Computed values

* BaNiO2 (barium nickel oxide) (Cmcm, #63): r2SCAN+U CBM effective mass 1.70 m_0
* Y3Cu2Ga3 (Cmcm): r2SCAN number of electrons in occupied 4d states per Y atom 2.0, Y 4d-band center vs. EF (occupied states) -2.05 eV, number of electrons in occupied 3d states per Cu atom 9.7, Cu 3d-band center vs. EF (occupied states) -3.21 eV, number of electrons in occupied 4s states per Ga atom 1.2, Ga 4s-band center vs. EF (occupied states) -6.38 eV
* Mg7(HAsO4)4(AsO4)2 (P-1, #2): r2SCAN mean Mg Bader volume 4.9 Å^3, mean H Bader volume 1.2 Å^3, mean As Bader volume 7.4 Å^3, mean O Bader volume 15.4 Å^3
* intermetallic NbRu (Pmma, #51): r2SCAN net magnetization 0.0 μB/atom
* Dy5Ni2Sb (dysprosium nickel antimonide) (I4/mcm, #140): r2SCAN E_f -0.6 eV per atom
* C8H8Br4 (P2_1/c, #14): r2SCAN+rVV10 number of electrons in occupied 2p states per C atom 3.1, number of electrons in occupied 1s states per H atom 0.7, VBM-referenced center of mass of the occupied H 1s partial DOS -5.29 eV, number of electrons in occupied 4p states per Br atom 5.0, VBM-referenced center of mass of the occupied Br 4p partial DOS -2.81 eV
* Nb3N (niobium nitride) (Pnma, #62): r2SCAN interband ε2 at 0.5 eV 94, interband ε2 at 0.75 eV 60, interband ε2 at 1 eV 43, interband ε2 at 1.25 eV 38, interband ε2 at 1.5 eV 36, interband ε2 at 2 eV 29
* KNa3(SeO3)2 (P-3): r2SCAN minimum selenium–oxygen bond distance d_min 1.70 Å, minimum sodium–oxygen bond distance d_min 2.34 Å, minimum potassium–oxygen bond distance d_min 2.78 Å
* delta-WC: r2SCAN second-order elastic constant C11 737 GPa, second-order elastic constant C12 242 GPa, second-order elastic constant C13 175 GPa, second-order elastic constant C33 998 GPa, second-order elastic constant C44 315 GPa [experimental value: C11 = 720 GPa (single crystal), C12 = 254 GPa (single crystal, ultrasonic pulse-echo), C13 = 267 GPa (single crystal), C33 = 972 GPa (single crystal), C44 = 328 GPa (single crystal)]
* Hf3O3N2 (Cmcm, #63): HSE06 theoretical minimum direct energy gap 4.74 eV, theoretical electronic band gap Eg with SOC included 4.57 eV, theoretical min. direct gap (incl. SOC) 4.73 eV
* RbTl2Ni2F7 (rubidium thallium nickel fluoride) (I4/mmm, #139): HSE06 maximum absolute local magnetic moment on Ni (atomic-sphere integration) 1.74 μB
* Fe2CrSe4 (iron chromium selenide) (P-1, #2): HSE06 theoretical minimum direct energy gap 0.75 eV
* intermetallic FeNi (P6_3/mmc, #194): r2SCAN EFG tensor eigenvalue Vzz for Fe 1.82 ×10²¹ V/m², asymmetry parameter η of the Fe EFG tensor 0.00, EFG tensor eigenvalue Vzz for Ni -1.80 ×10²¹ V/m², asymmetry parameter η of the Ni EFG tensor 0.00, absolute value of eQV_zz/h at the nickel nucleus 7.04 MHz, position of the highest-frequency peak in the nickel NQR spectrum 3.52 MHz
* AgPO3 (P2_1/c, #14): r2SCAN energy above the convex hull 14 meV atom⁻¹, E_coh 4.65 eV per atom, crystal density 4.69 g/cm^3
* K2Zr(PO4)2 (P-3, #147): r2SCAN E_f -2.8 eV per atom
* intermetallic Rh5Zn6 (Immm, #71): r2SCAN color coordinate L* 80, CIELAB a* (+ red, − green) -1, CIELAB b* 5, CIE 1976 a,b chroma 5
* intermetallic TiV4W3 (P4/mmm, #123): r2SCAN absolute value of eQV_zz/h at the vanadium nucleus 2.19 MHz, position of the highest-frequency peak in the vanadium NQR spectrum 0.420 MHz
* C17H15BrF3NO3 (P21): r2SCAN+rVV10 absolute value of eQV_zz/h at the bromine nucleus 553 MHz, position of the highest-frequency peak in the bromine NQR spectrum 277 MHz
* SmNi4Si (samarium nickel silicide) (Cmmm, #65): r2SCAN density of states at the Fermi energy 0.62 per eV per atom
* C15 TmIr2: r2SCAN ħω_p 2.62 eV, RMS Fermi velocity 2.89 ×10⁵ m/s, ρ0λ product 23.7 ×10⁻¹⁶ Ω m²
* Y6CoSb2 (P-62m): r2SCAN+rVV10 Co-site μ_spin magnitude (incl. SOC) 1.26 μB, total spin moment (SOC included) 3.45 μB per formula unit
* LiScAs2O7 (C2, #5): r2SCAN n-type DOS effective mass 0.62 m_0, effective density of states in the conduction band at 300 K 1.2e+19 cm⁻³, energy of the next conduction band above the lowest one 1.23 eV, effective mass of holes 3.8 m_0, hole DOS mass mdh 4.6 m_0, effective density of states in the valence band at 300 K 2.5e+20 cm⁻³
* PuOs2Si2 (plutonium osmium silicide) (I4/mmm, #139): r2SCAN partial DOS of Pu 6d states at EF per eV and Pu atom 0.55, partial DOS of Pu 5f states at EF per eV and Pu atom 1.34, partial DOS of Os 5d states at EF per eV and Os atom 0.65, partial DOS of Si 3p states at EF per eV and Si atom 0.17
* Lu2O2S (P-3m1): r2SCAN ab-plane hole mass 0.69 m_0, hole effective mass along the c axis 7.3 m_0